First-principles data

1. potassium magnesium indium antimonide (KMgInSb2) (No. 119): HSE06 theoretical band gap 0.56 eV
2. Y2Mn2AsPO2 (No. 99): r²SCAN theoretical band gap 0.65 eV
3. Nb2SiTe4 (No. 55): PBE theoretical band gap 0.31 eV [experiment: Nb2SiTe4 (monoclinic layered, P21/c): band gap = 0.39 eV (77 K, scanning tunnelling spectroscopy)]
4. chalcopyrite BeSiN2 (No. 122): DD-r2SCANH theoretical band gap 5.91 eV
5. LaTiNbO6 (C2): HSE06 theoretical band gap 4.98 eV
6. LiBiO2 (Ibam): r2SCANh theoretical band gap 3.45 eV
7. Cr3B (I-4): PBE theoretical band gap 0.00 eV
8. gadolinium gold germanide (Gd2AuGe) (No. 38): r²SCAN theoretical band gap 0.00 eV